Computed values

PBEsol run on Ba₂GeO₆Sn (P2₁, #4) (remark: without LO-TO splitting) finished: highest zone-center phonon frequency = 771 cm-1
PBEsol run on half-Heusler GeNiZr (F4̄3m, #216), +1.5% biaxial strain in the (001) plane (remark: without LO-TO splitting) finished: highest zone-center phonon frequency = 248 cm-1
r2SCAN run on As₂Cu₂PbSr (P3̄m1, #164) (remark: without LO-TO splitting) finished: highest zone-center phonon frequency = 199 cm-1
PET-OMAD-S (machine-learned potential) run on In6PAs4Sb (P3m1) (remark: without LO-TO splitting) finished: highest zone-center phonon frequency = 299 cm-1
rVV10 run on Pb₂S₃Sn₂Te (Amm2, #38) (remark: without LO-TO splitting) finished: highest zone-center phonon frequency = 241 cm-1
PBEsol run on Bi₄CdGe₂Zn (I4̄, #82), -1.5% biaxial strain in the (001) plane (remark: without LO-TO splitting) finished: highest zone-center phonon frequency = 188 cm-1
CHGNet 0.3.0+D3(BJ) (machine-learned potential) run on F₃O₃Rb₃W (R3, #146) (remark: without LO-TO splitting) finished: highest zone-center phonon frequency = 865 cm-1
PET-OMat-S (machine-learned potential) run on AlAs₂B₃N₂ (Cm, #8) (remark: without LO-TO splitting) finished: highest zone-center phonon frequency = 848 cm-1
PBEsol run on Ta2CoAl3 (R-3m) (remark: without LO-TO splitting) finished: highest zone-center phonon frequency = 552 cm-1
r2SCAN run on dimagnesium silicate (Mg₂SiO₄) (Cmc2₁, #36), +1.2% biaxial strain in the (001) plane (remark: without LO-TO splitting) finished: highest zone-center phonon frequency = 899 cm-1; vs experimental value: unstrained Mg2SiO4 (Fd-3m): highest zone-centre phonon 834 cm⁻¹ (Raman)
PBEsol run on Cu₂In₂IrPdZr₂ (P4̄m2, #115) (remark: without LO-TO splitting) finished: highest zone-center phonon frequency = 206 cm-1
r2SCAN+D3(BJ) run on rhombohedral indium(II) selenide (remark: without LO-TO splitting) finished: highest zone-center phonon frequency = 229 cm-1; vs experimental value: highest zone-centre phonon 227 cm⁻¹ (gamma (layered), Raman)
PBEsol run on BaCu4As2 (Cmmm), at 15 GPa (remark: without LO-TO splitting) finished: highest zone-center phonon frequency = 302 cm-1
r2SCAN run on L12 MnNi₃ (Pm3̄m, #221) (remark: without LO-TO splitting) finished: highest zone-center phonon frequency = 299 cm-1
PBEsol run on PPdSc (P6̄2m, #189) (remark: without LO-TO splitting) finished: highest zone-center phonon frequency = 340 cm-1
PET-MAD-S 1.6 (machine-learned potential) run on NbPt₂ (Immm, #71) (remark: without LO-TO splitting) finished: highest zone-center phonon frequency = 188 cm-1